crystal, symmetry, experimental value, functional, remark, calculated band gap [eV]
AgNdO2, R-3m, -, HSE06 hybrid DFT, 4f levels left out, 3.95
BiPbO2I, I4mm, "BiPbO2I (alloy, I4/mmm): band gap 2.34 eV (optical absorption)", DD-r²SCANH with spin-orbit coupling, -, 2.46